MACE-MPA-0 (machine-learned potential) gives Pb2HfTiO6 (R3m) (remark: without LO-TO splitting) a highest zone-center phonon frequency of 766 cm-1.

MACE-MPA-0+D3(BJ) (machine-learned potential) predicts that PAsO4 (Pnma) ((001) plane strained biaxially by -2.4%) (remark: without LO-TO splitting) has a highest zone-center phonon frequency of 1122 cm-1.

SevenNet-0 (machine-learned potential) predicts that Ba3Al2SnO8 (Cm) (remark: without LO-TO splitting) has a highest zone-center phonon frequency of 717 cm-1.

GGA-PBE gives GeTi2O6 (C222) (remark: without LO-TO splitting) a highest zone-center phonon frequency of 968 cm-1.

MACE-MPA-0 (machine-learned potential) predicts that WIr3 (Pm-3m) (remark: without LO-TO splitting) has a highest zone-center phonon frequency of 161 cm-1.

PBE+D4 predicts that nantokite (cuprous chloride) (ε_[001] = -2%, uniaxial) (remark: without LO-TO splitting) has a highest zone-center phonon frequency of 146 cm-1. Experiment gives unstrained CuCl (F-43m) a highest zone-centre phonon of 173 cm⁻¹ (single crystal, 80 K, Raman).

GFN1-xTB (tight binding) predicts that Ge5Si (Imm2) ((001) plane strained biaxially by +0.75%) (remark: without LO-TO splitting) has a highest zone-center phonon frequency of 307 cm-1.

GGA-PBEsol predicts that indium(III) phosphide ((001) plane strained biaxially by +1%) (remark: without LO-TO splitting) has a highest zone-center phonon frequency of 296 cm-1. Experimentally, unstrained InP (zinc blende (B3), F-43m) has a highest zone-centre phonon of 306.9 cm⁻¹ (confocal micro-Raman).

PBE+D3(BJ) gives TiSnS4 (P2/m) (remark: without LO-TO splitting) a highest zone-center phonon frequency of 352 cm-1.

LDA predicts that ordered Ge0.25Si0.75 (C2/m) (remark: without LO-TO splitting) has a highest zone-center phonon frequency of 510 cm-1. Experimentally, Ge0.25Si0.75 (diamond-type random alloy, Fd-3m) has a highest zone-centre phonon of 502 cm⁻¹ (film, 300 K, Raman scattering).

rVV10 gives GeSb2S4 (R3m) (under an applied pressure of 1.5 GPa) (remark: without LO-TO splitting) a highest zone-center phonon frequency of 285 cm-1.

PET-OMAD-S (machine-learned potential) gives a 2D slab of gallium(II) selenide (remark: without LO-TO splitting) a highest zone-center phonon frequency of 298 cm-1.

GGA-PBEsol predicts that cubic hafnium dioxide (under an applied pressure of 12 GPa) (remark: without LO-TO splitting) has a highest zone-center phonon frequency of 624 cm-1. Experiment gives HfO2 (monoclinic, P21/c) at ambient pressure a highest zone-centre phonon of 774 cm⁻¹ (highest Raman-active mode, Raman spectroscopy).

GGA-PBE predicts that alpha-cadmium(II) sulfate ((001) plane strained biaxially by -1.5%) (remark: without LO-TO splitting) has a highest zone-center phonon frequency of 1107 cm-1.

PET-MAD-S 1.6+D3(BJ) (machine-learned potential) predicts that YCuTe2 (P3m1) ((10-10) plane strained biaxially by -1.2%) (remark: without LO-TO splitting) has a highest zone-center phonon frequency of 194 cm-1.

MACE-MPA-0 (machine-learned potential) predicts that VRuN (I-4m2) (remark: without LO-TO splitting) has a highest zone-center phonon frequency of 541 cm-1.

PBE+D3(BJ) predicts that Bi4Te2Se (R-3m) (+1.6% uniaxial strain along [1-100]) (remark: without LO-TO splitting) has a highest zone-center phonon frequency of 138 cm-1.

PBE+D3(BJ) gives CdCl2-type nickel dichloride ((0001) plane strained biaxially by -2%) (remark: without LO-TO splitting) a highest zone-center phonon frequency of 265 cm-1.

MEAM (force field) predicts that ω-titanium (under an applied pressure of 2 GPa) (remark: without LO-TO splitting) has a highest zone-center phonon frequency of 260 cm-1.

SevenNet-0 (machine-learned potential) predicts that Na2RbBiI6 (Fm-3m) (remark: without LO-TO splitting) has a highest zone-center phonon frequency of 128 cm-1.

PBE+D3 gives InBP2 (R3m) (remark: without LO-TO splitting) a highest zone-center phonon frequency of 721 cm-1.

GGA-PBE predicts that chalcopyrite AgInSe2 (I-42d) (remark: without LO-TO splitting) has a highest zone-center phonon frequency of 191 cm-1. Experiment gives AgInSe2 (I-42d) a highest zone-centre phonon of 219 cm⁻¹ (single crystal, polarised far-infrared reflectivity at room temperature).

GFN1-xTB (tight binding) predicts that gamma-CuBr (F-43m) (+0.8% uniaxial strain along [110]) (remark: without LO-TO splitting) has a highest zone-center phonon frequency of 169 cm-1. Experimentally, unstrained CuBr (F-43m) has a highest zone-centre phonon of 138 cm⁻¹ (single crystal, 80 K, Raman).

PET-OMat-S (machine-learned potential) gives TaTiSi2 (Pmmm) (remark: without LO-TO splitting) a highest zone-center phonon frequency of 389 cm-1.

PET-MAD-S 1.6 (machine-learned potential) predicts that ordered Sn0.2Si0.8C (R3m) (under an applied pressure of 9 GPa) (remark: without LO-TO splitting) has a highest zone-center phonon frequency of 968 cm-1.

PBE+D3(BJ) gives Si4C3Ge (P-43m) (remark: without LO-TO splitting) a highest zone-center phonon frequency of 658 cm-1.

SevenNet-0 (machine-learned potential) gives Sr2CaHf2O7 (I4mm) (remark: without LO-TO splitting) a highest zone-center phonon frequency of 739 cm-1.

SevenNet-l3i5 (machine-learned potential) predicts that PbCaH4 (Pmn2_1) (remark: without LO-TO splitting) has a highest zone-center phonon frequency of 1116 cm-1.

optB88-vdW predicts that InBN2 (P-6m2) (remark: without LO-TO splitting) has a highest zone-center phonon frequency of 885 cm-1.

MACE-MPA-0 (machine-learned potential) gives LaIrGe3 (I4mm) (under an applied pressure of 6 GPa) (remark: without LO-TO splitting) a highest zone-center phonon frequency of 266 cm-1.

SevenNet-0 (machine-learned potential) gives Fe3Co7 (Amm2) (remark: without LO-TO splitting) a highest zone-center phonon frequency of 284 cm-1.

r²SCAN gives B2 RhAl (Pm-3m) (at 12 GPa) (remark: without LO-TO splitting) a highest zone-center phonon frequency of 324 cm-1.